Calculated properties

r2SCAN+U gives ReNi₃Li₃O₈ [R3̄m] a maximum on-site magnetic moment of 1.63 Bohr magnetons, a spontaneous magnetization of 0.00 T and a lowest energy among non-FM spin configurations, referenced to FM of -17 meV per magnetic atom.
a fit to the RPA's screening (on r2SCAN's bands) gives Ba₂SbH [P4/nmm] a range-separation parameter μ of 1.14 Å⁻¹.
r2SCANh gives LiGaO2 [Pna21] a computed Eg (direct) of 4.90 eV, a crystal density of 4.24 g/cm3 and an E_compound − E_competing phases of -87 meV per atom. In the lab, LiGaO2 (Pna21) shows a band gap of 5.2 eV and a density of 4.175 g/cm³ (orthorhombic).
r2SCAN meta-GGA predicts that AcLaN₃ [I2₁3] has a formation enthalpy of -1.01 eV atom⁻¹.
r2SCAN meta-GGA gives spinel Rh₂MgO₄ [Fd3̄m] a crystal density of 6.26 g/cm3, an E_compound − E_competing phases of -8 meV per atom and a cohesive energy of 4.92 eV atom⁻¹.
r2SCAN+rVV10 gives Tl₃Cs₂I₅Br₂ [Pmmm] a formation enthalpy of -1.02 eV atom⁻¹.
DD-r2SCANH with spin-orbit coupling predicts that rock-salt CsF has an offset of the lowest direct gap above the band gap computed with DD-r²SCANH of 0.19 eV.
r2SCAN meta-GGA predicts that Cu₂Si₂PN₅ [Cmc2₁] has a magnetization M of 0.00 Bohr magnetons per atom.
r2SCAN+U predicts that CoSO4 [Pnma] has a V/N of 11.4 Å^3/atom. Experiment gives it a volume of 11.45 Å³/atom (diffraction).
r2SCAN+U gives HfCoF₆ [P1̄] a crystal density of 4.85 g/cm3 and an E_compound − E_competing phases of 16 meV per atom.
r2SCAN meta-GGA gives Ra2MnO4 [Fmm2] a computed band gap of 0.82 eV.
PBEsol+DMFT at 600 K with U = 5.8 eV predicts that MnB₂O₄ [P2₁] (u: 5.8, double counting: following, kelvin: 600) has a spectral weight on magnetic ions normalised to the total at the poorer edge of the DMFT energy gap, assigned 0 if there is no gap or a broad band sets it of 71 %.